LaHfNbO6 in P-31c, under biaxial strain of -0.5% in the (0001) plane by r²SCAN → calculated direct gap Eg,dir 4.321 eV
SnGeSi6 in P-42m, under biaxial strain of +1.2% in the (001) plane by TASK → calculated direct gap Eg,dir 0.618 eV
TiAuIn in F-43m, under biaxial strain of +3% in the (001) plane by r²SCAN0 → calculated direct gap Eg,dir 1.640 eV
Cd2Zn3S3Se2 in Imm2, under biaxial strain of +1% in the (010) plane by HSE06 → calculated direct gap Eg,dir 2.183 eV
AlN, (11-20) biaxial strain, ε∥ = -2.25%, ε⊥ = 0 by WC → calculated direct gap Eg,dir 4.495 eV [observed: unstrained AlN (P63mc): band gap = 5.9 eV]
Li2TeBr4I2 in I4/m by HSE06 → calculated direct gap Eg,dir 1.212 eV, harmonic average of the effective mass of holes over crystal directions 0.122 m₀
SnO in Pmn21, under biaxial strain of -2% in the (001) plane by rVV10 → calculated direct gap Eg,dir 1.915 eV [observed: unstrained SnO (P4/nmm): smallest direct gap = 2.27 eV]
B3As2Sb in Imm2, +3% axial strain in the [010] direction by DD-r²SCANH → calculated direct gap Eg,dir 1.754 eV
MgS in F-43m by r²SCAN → calculated direct gap Eg,dir 4.155 eV
GaAl7Sb8 in P3m1 by HSE06 → calculated direct gap Eg,dir 1.228 eV
Ba2AlTaO6 in Fm-3m, under an applied pressure of 4 GPa by LDA → calculated direct gap Eg,dir 3.687 eV
Sb2Se2Te in R-3m, shear strain of +4.5% between the [11-20] and [0001] directions by r²SCAN+rVV10 → calculated direct gap Eg,dir 0.489 eV
Cu2ZnI4 in I-42m, ε = +2% along [100], all other strain components zero by evGW@r²SCAN → calculated direct gap Eg,dir 3.465 eV [observed: Cu2ZnI4 (I-42m): band gap = 3.1 eV (film, optical absorption)]
SbSe2S3F in P1 by HISS → calculated direct gap Eg,dir 1.860 eV
In2PAs in P21/m by MS2 → calculated direct gap Eg,dir 0.602 eV
Mg2SiO4 in P-3m1, under biaxial strain of +2% in the (0001) plane by AM05 → calculated direct gap Eg,dir 4.711 eV [observed: unstrained Mg2SiO4 (forsterite, Pnma): band gap = 8.7 eV (300 K, normal-incidence specular reflectance)]
Cs4Au4Se2TeS in Imm2, at the lattice parameters of Rb4Au4Se2TeS by HSE06 → calculated direct gap Eg,dir 2.582 eV
SrMg3S4 in P4/mmm by HSE06 → calculated direct gap Eg,dir 3.254 eV
AlB3N4 in P-4m2, ε = +3% along [110], all other strain components zero by DD-RSH-CAM → calculated direct gap Eg,dir 5.489 eV
CdHgZn2S4 in R3m, -1.5% axial strain in the [11-20] direction by HSE06 → calculated direct gap Eg,dir 1.611 eV, strain-induced change in total energy 1.046 meV atom⁻¹, tension-positive uniaxial stress -0.985 GPa
tetragonal rutile SnO2, shear strain of +4.5% between the [001] and [110] directions by HSEsol → calculated direct gap Eg,dir 2.655 eV [observed: unstrained SnO2 (rutile, P42/mnm): band gap = 3.59 eV]
AlB4N5 in I-4m2, -1% uniaxial strain along [110] by HSE06 → calculated direct gap Eg,dir 5.113 eV
CuAl3P2Se2 in P-4m2, (001) biaxial strain, ε∥ = +2%, ε⊥ = 0 by AM05 → calculated direct gap Eg,dir 0.978 eV
Sc2O2S in P-3m1, -3% axial strain in the [0001] direction by HSE06 → calculated direct gap Eg,dir 4.052 eV
PbCd2S3 in Imm2, +3% axial strain in the [001] direction by PBEsol → calculated direct gap Eg,dir 1.861 eV
cubic diamond (C), +1.2% axial strain in the [111] direction by r²SCAN → calculated direct gap Eg,dir 5.548 eV [observed: unstrained C (diamond, Fd-3m): smallest direct gap = 7.3 eV]
YAgSe2 in P2/m by LAK → calculated direct gap Eg,dir 2.334 eV
HgZnCdSe3 in Cc, ε = +2% along [010], all other strain components zero by r²SCAN → calculated direct gap Eg,dir 0.530 eV
CsHgInBr6 in P312 by TASK → calculated direct gap Eg,dir 3.355 eV
NaBrF2 in P63/mmc, under an applied pressure of 16 GPa by DD-RSH-CAM → calculated direct gap Eg,dir 4.492 eV
KHgBiF6 in P-6 by HSE06 → calculated direct gap Eg,dir 5.136 eV
zinc-blende MgTe, +1% axial strain in the [110] direction by DSH → calculated direct gap Eg,dir 3.670 eV [observed: unstrained MgTe (zincblende, F-43m): band gap = 3.4 eV (direct, low temperature)]